compound, space group, system, experiment, functional, remark, result
tetragonal AgCuIn₄, "P4/mmm, No. 123", -, -, rev-vdW-DF2, -, density of states within about 0.4 eV of the Fermi energy 0.357 states/eV per atom
B19 TiPd, "Pmma, No. 51", +2.4% biaxial strain parallel to (100), -, HSE12, -, density of states within about 0.2 eV of the Fermi energy 0.660 states/eV per atom; Fermi-surface average of v_F 3.942 10⁵ m/s; E_strain 12.26 meV atom⁻¹; average in-plane stress (tensile positive) 5.054 GPa
hexagonal BaCdOPo, "P6₃mc, No. 186", +0.75% biaxial strain parallel to (101̄0), -, r²SCAN+D3(BJ)-ATM, -, calculated bandgap 1.14 eV
tetragonal SrPd₂GeP, "I4mm, No. 107", -, -, GGA-PBEsol, -, bulk modulus B 102 GPa
trigonal Co₂AlSi₂, "P3̄m1, No. 164", +1% biaxial strain parallel to (0001), -, PET-OMat-S (machine-learned potential), -, lowest optical-branch frequency at the BZ center (negative for an imaginary mode) 191.9 cm⁻¹
Cu3Au-type TiPt₃, -, -, volume = 14.80 Å³/atom (diffraction), LDA, -, cell volume per atom 14.5 Å³/atom
Ga5B3Sb8, R3m, -, -, r²SCAN, -, density of states within about 0.4 eV of the Fermi energy 0.047 states/eV per atom
triclinic BaSiTe₃, "P1̄, No. 2", -, -, r²SCAN, -, conduction-band effective mass 0.81 m_e
rhombohedral In₃BPSb₃, "R3m, No. 160", -, -, r²SCAN, without LO-TO splitting, top zone-centre optical mode 527 cm⁻¹
orthorhombic CuInSSe, "I2₁2₁2₁, No. 24", -2.25% [001] uniaxial strain, -, r²SCAN, without LO-TO splitting, top zone-centre optical mode 300 cm⁻¹
KLiSe, P-6m2, -, -, TPSSh, -, calculated bandgap 3.10 eV
tetragonal TiVNi₂Si₄, "P4/mmm, No. 123", -, -, PET-OMat-S (machine-learned potential), -, bulk modulus B 153 GPa
monoclinic InClBr₂, "Cm, No. 8", -, -, r²SCAN+D3(BJ), -, cell volume per atom 29.9 Å³/atom
cubic MgSc₃O, "Pm3̄m, No. 221", -, -, GGA-PBEsol, -, bulk modulus B 91 GPa
triclinic YSc₃S₈, "P1, No. 1", -, -, vdW-DF-C09, doubtful: it includes the strain energy of another functional's geometry, formation enthalpy -2.00 eV per atom
chalcopyrite ZnSnN₂, -, -, -, PET-OMat-S (machine-learned potential), -, lowest optical-branch frequency at the BZ center (negative for an imaginary mode) 136.5 cm⁻¹
hexagonal ZrNiAs, "P6₃/mmc, No. 194", -, -, r²SCAN, -, calculated bandgap 0.00 eV
rhombohedral MgLa₂SiO₆, "R3̄, No. 148", -, -, SevenNet-l3i5 (machine-learned potential), -, formation enthalpy -3.13 eV per atom
Ti2MoNi, Fm-3m, -, -, HSE06, -, density of states within about 0.2 eV of the Fermi energy 0.332 states/eV per atom; Fermi-surface average of v_F 4.349 10⁵ m/s
tetragonal SrZrO₂S, "P4mm, No. 99", -, -, GGA-PBEsol, -, hole effective mass m_h* harmonically averaged over directions 1.001 m_e; VRH shear modulus G 40.25 GPa; isotropic Young's modulus in the Voigt–Reuss–Hill (VRH) scheme 105.6 GPa; stiffness matrix element C11 197.1 GPa; stiffness matrix element C12 66.82 GPa
trigonal RbZnAlBr₆, "P312, No. 149", -, -, PET-OMAD-S (machine-learned potential), without LO-TO splitting, top zone-centre optical mode 311 cm⁻¹
orthorhombic PbSiO₄, "Cmmm, No. 65", -, -, GGA-PBEsol, -, formation enthalpy -1.63 eV per atom
tetragonal RbIn₄I₅, "I4/m, No. 87", +1.5% biaxial strain parallel to (001), -, r²SCAN, -, lowest optical-branch frequency at the BZ center (negative for an imaginary mode) 13.64 cm⁻¹
tetragonal CaMgZn, "I4mm, No. 107", -, -, SCAN, -, cell volume per atom 23.8 Å³/atom